DFT results

1. Al3VO6 (space group R3): PBE compression modulus 222 GPa
2. I10 Lu6 Pt1 (space group P-1): HSE06 calculated electronic band gap 1.41 eV
3. CeTa4B5 (space group Cmcm): PBE ΔEf -0.72 eV atom⁻¹
4. HgSO4 (space group C2/c): r²SCANh ΔEf -1.13 eV atom⁻¹ [measured: HgSO4 (Pmn21): formation enthalpy -707.4 kJ/mol, or -1.222 eV/atom (powder, standard thermochemical table)]
5. Ba4Cu2InVO10 (space group Fmm2): r²SCAN magnetization M 0.00 μ_B/atom
6. K2Se3 (potassium triselenide) (space group Cmc21): PBE calculated electronic band gap 0.65 eV
7. BaCa(CO3)2 (barium calcium carbonate) (space group R3m): HSE06 calculated Eg^dir 5.90 eV
8. B4 Eu1 Os4 (space group P42/n): PBE ΔEf -0.32 eV atom⁻¹
9. Po2 Sb2 Te1 (space group R-3m): r²SCAN+D4 cell volume per atom 34.2 Å³ per atom
10. Ba1 Ca1 P2 Se6 (space group P21): r²SCAN+rVV10 ΔEf -1.13 eV atom⁻¹
11. Rb2Pt (space group P63/mmc): r²SCAN magnetization M 0.00 μ_B/atom
12. Lu2 Np1 Pt5 Sc2 (space group Cmcm): r²SCAN density ρ 13.43 g cm⁻³, energy relative to the most stable decomposition products 36 meV/atom, E_coh 6.21 eV atom⁻¹, N(EF) 0.71 per eV per atom
13. Cu1 Hf2 Mg2 P4 (space group P-6m2): r²SCAN calculated electronic band gap 0.00 eV
14. Au3 Gd4 Ir1 (space group Im-3m): r²SCAN density ρ 12.86 g cm⁻³, energy relative to the most stable decomposition products 51 meV/atom, E_coh 4.99 eV atom⁻¹, N(EF) 0.64 per eV per atom
15. PbBiTe2Br (space group R-3m): r²SCAN+rVV10 magnetization M 0.00 μ_B/atom
16. Cs2 I6 Mn1 V1 (space group Fm-3m): r²SCAN+U cell volume per atom 39.6 Å³ per atom
17. Rb2UF6 (rubidium hexafluorouranate(IV)) (space group Cmcm): r²SCAN max. atomic moment 1.66 μB, magnetisation μ0M 0.00 T, min(E_non-FM) − EFM -1 meV per magnetic atom
18. Mo2O5 (molybdenum pentoxide) (space group P-1): HSE06 calculated electronic band gap 1.66 eV
19. NaSiH3 (sodium silanide) (space group Pnma): r²SCAN compression modulus 14 GPa
20. Ca2 Hg1 O6 Te1 (space group P21/c): r²SCAN ΔEf -1.96 eV atom⁻¹
21. Al4 Lu3 O12 Y1 (space group Pm): r²SCAN high-frequency dielectric constant ε∞ (r2SCAN) 3.83
22. marcasite-type OsAs2: HSE06 calculated electronic band gap 1.27 eV [measured: optical gap 0.9 eV (298 K, approximate, diffuse reflectance)]
23. Fe1 Li2 Si1 (space group F-43m), double counting: fixed, kelvin: 600: PBEsol+DMFT at 600 K with a fixed double counting magnetic-ion PDOS normalized to the total DOS at the poorer DMFT gap edge (0 when the gap is absent or determined by a wide band) 0.0 %
24. Hg2Si2O5 (space group C2): r²SCANh calculated electronic band gap 4.22 eV